[B3LYP] SnGe3Si8 (space group P3m1) (remark: doubtful: the step to a band edge, which was taken from another method's bands, may not hold here): calculated smallest valence-to-conduction band gap at the same k-point = 1.345 eV
[HSE06@PBE] scheelite-type sodium perrhenate, +3.6% biaxial strain in the (001) plane: calculated smallest valence-to-conduction band gap at the same k-point = 5.321 eV
[HSE06@PBE] Au2BiAsO8 (space group C2), +2% uniaxial strain along [100]: calculated smallest valence-to-conduction band gap at the same k-point = 2.518 eV
[HSE06@PBE] Cs6S2ICl (space group P-6m2): calculated smallest valence-to-conduction band gap at the same k-point = 2.759 eV
[PBE] Cu2ZnSnS3Se (space group P1) (remark: doubtful: the gap is so narrow that the bands may be crossed or inverted): calculated smallest valence-to-conduction band gap at the same k-point = 0.100 eV
[HSE06] Cd2PI (space group P3m1), -2.4% biaxial strain in the (0001) plane: calculated smallest valence-to-conduction band gap at the same k-point = 0.630 eV
[HSE06@PBE] Na2HgI4 (space group I-4), -1% biaxial strain in the (001) plane: calculated smallest valence-to-conduction band gap at the same k-point = 3.212 eV
[HSE06@PBE] SiGe5N8 (space group Pm), -1.5% uniaxial strain along [010]: calculated smallest valence-to-conduction band gap at the same k-point = 4.058 eV
[GW (G₀W₀@LDA)] AlTaO4 (space group P-4m2), at 4.5 GPa: calculated smallest valence-to-conduction band gap at the same k-point = 4.991 eV
[PBE+D3(BJ)] NaGaO2 (sodium gallate) (space group P3m1), on the lattice of CuGaO2: calculated smallest valence-to-conduction band gap at the same k-point = 0.411 eV
[GW (G₀W₀@PBE)] GaAl3N4 (space group P3m1), -0.8% uniaxial strain along [0001]: calculated smallest valence-to-conduction band gap at the same k-point = 5.105 eV [measured: Al0.75Ga0.25N (alloy, wurtzite, P63mc): band gap 5.25 eV (film, 300 K, deep-UV photoluminescence)]
[HSE06] CdI2-type tin diselenide: calculated smallest valence-to-conduction band gap at the same k-point = 1.500 eV [measured: smallest direct gap 1.62 eV (CdI2 type (C6), direct transition, optical absorption)]
[LDA (VWN)] SrPbAsBr (space group Pmm2): calculated smallest valence-to-conduction band gap at the same k-point = 0.977 eV
[PBEsol] KLiTa2O6 (space group R3), +0.75% biaxial strain in the (0001) plane: calculated smallest valence-to-conduction band gap at the same k-point = 2.707 eV
[mBJ] alpha-quartz SiO2 (space group P3121), +1.5% biaxial strain in the (0001) plane: calculated smallest valence-to-conduction band gap at the same k-point = 8.585 eV [measured: unstrained SiO2 (P42/mnm): optical gap 8.75 eV (single crystal, 290 K, optical absorption threshold)]
[GW (G₀W₀@PBE)] ferroelectric orthorhombic hafnium oxide: calculated smallest valence-to-conduction band gap at the same k-point = 6.253 eV [measured: HfO2 (monoclinic, P21/c): smallest direct gap 5.61 eV (powder, 300 K, diffuse reflectance)]